## carlinite (Tl2S)
DFT-PBE results
calculated lowest direct bandgap: 0.98 eV
measured: band gap = 1.12 eV (anti-CdI2-type superstructure, optical absorption)

## LiNO3 (space group R-3c)
PBE0 results
volume: 10 Å^3/atom

## PbVO2(SeO3)F (space group Pbca)
DFT-PBEsol results
volume: 14 Å^3/atom
measured: volume = 14.46 Å³/atom (293 K, diffraction)

## Cs2SnP2Se6 (space group P21/c)
DFT (LDA) results
volume: 30 Å^3/atom
measured: volume = 32.97 Å³/atom (293 K, diffraction)

## alpha-Li3N
optB86b-vdW results
formation energy: -0.5 eV atom⁻¹
measured: formation enthalpy = -164.6 kJ/mol (298 K)

## layered LiCoO2
vdW-DF3-opt2, Reuss's bound, as under hydrostatic pressure results
compression modulus: 150 GPa
measured: bulk modulus = 149 GPa

## YB6 (space group Pm-3m)
vdW-DF-cx results
volume: 10 Å^3/atom

## Ba4Ge3S9Cl2 (space group P63)
optB86b-vdW results
formation energy: -1.5 eV atom⁻¹

## VCo3 (space group P63/mmc)
BLYP results
formation energy: -0.2 eV atom⁻¹

## CrP4 (space group C2/c)
r2SCAN0 results
Debye temp.: 642 K

## Ti3SiC2 MAX phase
revTPSS results
longitudinal sound velocity: 9.31 km s⁻¹
shear sound velocity: 5.75 km s⁻¹
Debye temp.: 826 K
measured: longitudinal speed of sound = 9.14 km/s (polycrystal), transverse speed of sound = 5.61 km/s (polycrystal), Debye temperature = 663 K (312 MAX phase, calorimetric)

## rock-salt BaO (space group Fm-3m)
r2SCAN+D3 results
ε∞: 3.89
measured: electronic permittivity = 3.83 (rocksalt)